First-principles data

Al2CO (P-6m2), (11-20) surface, 5.2 Å film by HSE06@PBE → ionization energy 5.40 eV
periclase (MgO), (1 1 0) surface plane, 4.5 Å film by PBE → ionization energy 4.46 eV; vs experimental value: MgO (Fm-3m): ionisation energy = 6.7 eV (MIES)
LiAgF2 (Pmn21), (100) surface, 9.4 Å film by PBE → ionization energy 5.99 eV
HfTiO4 (C2/m), (100) surface, 10.0 Å film by PBEsol → ionization energy 6.04 eV
Sr4As2O (1 0 0) (I4/mmm), 9.6 Å film by HSE06@PBE → ionization energy 2.98 eV
NbAs (I41md), (100) surface, 3.4 Å film by HSE06 → ionization energy 4.94 eV
Hf3ZrS4Se4 (Pm), ultrathin sheet, 2 layers by PBE+D3(BJ) → ionization energy 5.75 eV
YBi3O4Cl4, ultrathin sheet by PBE (remark: doubtful) → ionization energy 7.14 eV
InAlN2 (11-20) (P3m1), 9.9 Å film by PBE → ionization energy 5.27 eV
SnGeS2, Al_Sn defect in a sheet, 25% Al by HSE06@PBE (remark: doubtful) → ionization energy 4.68 eV
10H-PbI2, ultrathin sheet, 2 layers by r2SCAN+D3(BJ) → ionization energy 6.60 eV
Ga2SeS, neutral S-on-Se antisite in a sheet, 36-atom cell by PW91 (remark: doubtful) → ionization energy 5.91 eV
vacancy-ordered double perovskite K2PtBr6 (1 1 1), 17.3 Å film by LDA → ionization energy 6.28 eV
HfTiN2Cl2 (P21/m), ultrathin sheet, 1 layer by PBE+D3(BJ) → ionization energy 6.33 eV
CaSnF2I2 (P4mm), ultrathin sheet, 2 layers by LDA (remark: doubtful) → ionization energy 5.46 eV
W2CrMoO12 (Cm), sheet, 2 layers by r2SCAN+rVV10 (remark: doubtful) → ionization energy 7.59 eV
Bi2Sb4Se6Te3, ultrathin sheet by revTPSS → ionization energy 5.67 eV
Ge2SSe (P21/m), sheet, 2 layers by LDA → ionization energy 4.91 eV; vs experimental value: Ge2SSe (alloy, Pnma): ionisation energy = 5.6 eV (XPS)
LiGdSe2 (11-20) (R-3m), 8.1 Å film by PBEsol → ionization energy 4.77 eV
Si5CGe4 (1 0 0) (Imm2), 3.7 Å film by PBE → ionization energy 4.92 eV
GaAlNAs (11-20) (P3m1), 5.3 Å film by PBE → ionization energy 4.99 eV
alpha-quartz SiO2 (P3221), (0001) surface, 12.7 Å film by r2SCAN0+D4 → ionization energy 10.27 eV; vs experimental value: SiO2 (amorphous): ionisation energy = 9.4 eV
P, Ge_P defect in a sheet, 1 in 32 by PBEsol → ionization energy 5.71 eV
Ge4Si (1 0 0) (C2/m), 17.4 Å film, hydrogen-capped by WC → ionization energy 4.34 eV